Calculations on monoclinic Ga8As5Sb3 (space group Cm, monoclinic) (uniaxially strained by +0.5% along [001]) with PET-OMAD-S (machine-learned potential) yield a mean atomic volume of 25 Å3/atom.

Calculations on hexagonal RbTlTe2 (space group P63/mmc, hexagonal) with PET-OMat-S (machine-learned potential) yield a mean atomic volume of 39 Å3/atom.

With PET-OMat-S (machine-learned potential), we obtain for hexagonal ZrWN2 (space group P-6m2, hexagonal) a mean atomic volume of 13 Å3/atom.

Calculations on cubic Rb2TlScCl6 (space group Fm-3m, cubic) with PBEsol yield a mean atomic volume of 32 Å3/atom.

Calculations on monoclinic SrHfTa2O8 (space group Cm, monoclinic) ((001)-plane biaxial strain: +0.75%) with SevenNet-0 (machine-learned potential) yield a mean atomic volume of 15 Å3/atom.

Calculations on CsCl-type MnPd with WC yield a mean atomic volume of 14 Å3/atom. Experiment gives it a volume of 15.63 Å³/atom (diffraction).

With PBEsol, we obtain for Si a mean atomic volume of 20 Å3/atom. As measured, it has a volume of 20.02 Å³/atom (298 K, diffraction).

Calculations on trigonal MgZnSe2 (space group P3m1, trigonal) with SevenNet-l3i5 (machine-learned potential) yield a mean atomic volume of 25 Å3/atom.